{"formula": "In5N2Sb3", "sg": "#44", "case": "+0.8% axial strain in the [010] direction", "xc": "PBEsol", "calculated band gap [eV]": 0.00}
{"formula": "AgCu2GaS4", "sg": "#31", "case": "-2% axial strain in the [001] direction", "xc": "TPSS", "calculated band gap [eV]": 0.00}
{"formula": "MgTaPt2", "sg": "#225", "xc": "HSE06", "calculated band gap [eV]": 0.00}
{"formula": "Mg2ScAs2", "sg": "#164", "case": "-3% isotropic strain within the (10-10) plane", "xc": "r2SCAN+D3(BJ)-ATM", "calculated band gap [eV]": 0.00}
{"formula": "AsNS2F6", "sg": "C2/m", "case": "at 4 GPa", "xc": "N12-SX", "calculated band gap [eV]": 3.17}
{"formula": "Mo2C (dimolybdenum carbide)", "sg": "#162", "measured": "Mo2C (phase not stated): band gap = 0 eV (a metal, no gap)", "xc": "r2SCAN", "calculated band gap [eV]": 0.00}
{"formula": "GeI2 (germanium diiodide)", "sg": "#186", "measured": "GeI2 (P-3m1): band gap = 2.59 eV (optical measurement)", "xc": "rev-vdW-DF2", "calculated band gap [eV]": 1.89}
{"formula": "SiTe", "sg": "Cmc21", "case": "started as Cmc21", "measured": "SiTe (amorphous): optical gap = 1.24 eV (mobility edge to mobility edge transition, pump-probe reflectivity)", "xc": "r2SCAN+rVV10", "calculated band gap [eV]": 0.65}
{"formula": "BaSrAu2S2Cl2", "sg": "#99", "xc": "TM", "calculated band gap [eV]": 0.81}
{"formula": "YFeC2", "sg": "Cc", "xc": "r2SCAN", "calculated band gap [eV]": 0.00}
{"formula": "MgAu2F12", "sg": "#115", "case": "pressurized to 0.5 GPa", "xc": "rev-vdW-DF2", "calculated band gap [eV]": 1.25}
{"formula": "Pt3TaTeSe7", "sg": "#6", "xc": "HSE06+D3(BJ)", "calculated band gap [eV]": 0.00}
{"formula": "Pt2NiAl3", "sg": "#115", "case": "pressurized to 12 GPa", "xc": "LAK", "calculated band gap [eV]": 0.00}
{"formula": "IrSn", "sg": "P21/c", "xc": "r2SCAN+D3(BJ)", "calculated band gap [eV]": 0.00}
{"formula": "NaLiGeTeO6", "sg": "#146", "case": "-1% isotropic strain within the (0001) plane", "xc": "r2SCAN-L", "calculated band gap [eV]": 3.83}
{"formula": "LaInS2", "sg": "#166", "case": "-1.5% isotropic strain within the (0001) plane", "xc": "evGW0@r2SCAN", "calculated band gap [eV]": 2.36}
{"formula": "UNi4Zn", "sg": "F-43m", "case": "+2.4% biaxial strain in the (001) plane", "xc": "HSE06", "calculated band gap [eV]": 0.00}
{"formula": "LaYAl2O6", "sg": "#44", "xc": "GW (G0W0@PBE)", "calculated band gap [eV]": 5.97}
{"formula": "TiVIr6", "sg": "#187", "case": "pressurized to 20 GPa", "xc": "HSEsol", "calculated band gap [eV]": 0.00}
{"formula": "TlPbCl3 (thallium lead trichloride)", "sg": "#62", "xc": "GW (G0W0@r2SCAN)", "calculated band gap [eV]": 4.15}
{"formula": "MoCo5", "sg": "#65", "case": "+1.5% isotropic strain within the (100) plane", "xc": "PBEsol+DMFT", "calculated band gap [eV]": 0.00}
{"formula": "Bi2O5", "sg": "#15", "case": "using the Sb2O5 cell parameters", "xc": "HSE06", "calculated band gap [eV]": 0.69}
{"formula": "PbHg2ZnTe4", "sg": "#160", "xc": "TPSS", "calculated band gap [eV]": 0.33}
{"formula": "Hf5Zn4Al", "sg": "#123", "xc": "PBEsol+SOC", "calculated band gap [eV]": 0.00}